Sc-Ag-Zn-Al compound ScAgZnAl [#216], +1% (001) biaxial strain | DFT-LDA (remark: doubtful: the average over energy may be far from the value at the Fermi level itself, and can even change the other way) | density of states within about 0.2 eV of the Fermi level 0.301 states/eV per atom
PdNi2Al [P4/mmm], -1% uniaxial strain along [001] | EAM (force field) | volume 13.5 Å³/atom
lead bismuth oxide (Pb4Bi2O) [#139] | WC | density of states within about 0.2 eV of the Fermi level 0.251 states/eV per atom
zirconium arsenide (Zr2As) [#139], lattice parameters set to Ti2As values | DFT (r2SCAN) | lowest optical phonon at the zone centre (negative if imaginary) 121.8 cm⁻¹
Sr2AuO2I [R-3m] | HSEsol | computed band gap 3.45 eV
MgZn3S2Se2 [#42] | PET-OMat-S (machine-learned potential) (remark: without LO-TO splitting) | highest zone-center phonon 324 cm-1
BaTl2 [Imma] | hybrid DFT (HSE06) (remark: without LO-TO splitting) | highest zone-center phonon 101 cm-1
barium zirconate [#148] | rigid-ion Morse (force field) | volume 16.9 Å³/atom [lab value: BaZrO3 (Pm-3m): volume 14.73 Å³/atom (diffraction)]
CsCl-type potassium hydride [#221], -1.2% (001) biaxial strain | DFT (r2SCAN) | static dielectric constant 9.3
Cu-Rh-Al compound CuRh3Al4 [#229] | PET-OMat-S (machine-learned potential) | shear modulus (Hill average) 63.77 GPa | Young's modulus (Hill average) 169.9 GPa | highest zone-centre vibration of the computed cell 326.6 cm⁻¹ | Poisson's ratio (Hill average) 0.332
In3AlPAs3 [R3m], -1.5% uniaxial strain along [1-100] | MACE-MPA-0 (machine-learned potential) | lowest optical phonon at the zone centre (negative if imaginary) 36.72 cm⁻¹
strontium silver copper silicide (SrAgCuSi2) [#119] | DFT (r2SCAN) | resistivity from phonons at 300 K (in the basal plane) 13.83 μΩ cm | resistivity from phonons at 300 K (along c) 9.146 μΩ cm | electron-phonon coupling constant λ 0.322 | electrons' mean free path at 300 K 12.03 nm
rubidium thallium sulfide (RbTlS) [#156] | SCAN+rVV10 | volume 33.2 Å³/atom
strontium mercury fluoride (SrHgF4) [#123] | BLYP | lowest optical phonon at the zone centre (negative if imaginary) 94.40 cm⁻¹
Ga4AlP2As3 [#160], -1.5% (0001) biaxial strain | DFT (PBEsol) | lowest optical phonon at the zone centre (negative if imaginary) 44.50 cm⁻¹
W-Mn-Fe-Al compound WMnFeAl [#216] | SevenNet-0 (machine-learned potential) | longitudinal speed of sound in a polycrystal 5.570 km/s | transverse speed of sound in a polycrystal 2.373 km/s | elastic Debye temperature 341.8 K
Hf3S4Te2 [C2/m] | r2SCAN+D3(BJ) (remark: without LO-TO splitting) | highest zone-center phonon 324 cm-1
Si2Sb2TeSe5 [#1] | HSE06+D3(BJ) | computed smallest direct gap 0.870 eV
SrBeSbH [P3m1] | evGW0@PBEsol | computed band gap 2.18 eV
In2P3N5 [#119], pressure: 2 GPa | DFT (r2SCAN) | density 5.235 g/cm³ | mean distance to the nearest neighbour 1.991 Å | mean distance from the P site to its 4 nearest neighbours 1.946 Å
yttrium zirconium carbide (Y2ZrC3) [#139] | BEEF-vdW | volume 15.2 Å³/atom
strontium selenide (SrSe3) [#7] | PET-OMAD-S (machine-learned potential) | shear modulus (Hill average) 11.17 GPa | Young's modulus (Hill average) 29.80 GPa | Poisson's ratio (Hill average) 0.333 | longitudinal speed of sound in a polycrystal 3.005 km/s | transverse speed of sound in a polycrystal 1.502 km/s | elastic Debye temperature 166.8 K
magnesium orthovanadate [#64], +0.5% (001) biaxial strain | DFT (r2SCAN) | longest distance from V to its first shell of neighbours 1.793 Å | strain normal to the (001) plane -0.344 %
Ba-Ag-Sn compound BaAgSn [#5] | MACE-MPA-0 (machine-learned potential) | volume 30.7 Å³/atom
calcium trisulfide [#41], -2.25% (001) biaxial strain | r2SCAN+D3(BJ)-ATM | energy relative to the unstrained cell 5.234 meV/atom | mean in-plane stress, positive in tension -1.686 GPa
lead calcium telluride (Pb4CaTe5) [#139] | WC (remark: doubtful) | hole mass (harmonic mean over directions) 0.186 m_e
Ni-Pb compound Ni3Pb [#221], lattice parameters set to Pt3Pb values | PET-OMat-S (machine-learned potential) (remark: without LO-TO splitting) | highest zone-center phonon 100 cm-1
sodium gallate [#122], -2% (100) biaxial strain | DFT-LDA | volume 12.1 Å³/atom [lab value: unstrained NaGaO2 (Pna21): volume 13.12 Å³/atom (diffraction)]
ScCd2 [P6/mmm] | DFT-LDA | density of states within about 0.2 eV of the Fermi level 0.720 states/eV per atom | mean Fermi velocity 4.862 10⁵ m/s | shear modulus (Hill average) 41.50 GPa | Young's modulus (Hill average) 106.6 GPa | elastic constant C11 167.4 GPa | elastic constant C12 62.76 GPa
ZrTiCSe [R3m] | PBEsol+DMFT | largest lasting moment of a d shell in the paramagnet 0.058 μB | largest instantaneous moment of a d shell 1.550 μB | mass enhancement of the quasiparticles 1.104
Hf-Nb-Bi compound Hf2NbBi [#123] | PET-OMat-S (machine-learned potential) | bulk modulus 113 GPa
titanium rhodium arsenide (TiRhAs) [#216] | hybrid DFT (HSE06) | computed band gap 1.65 eV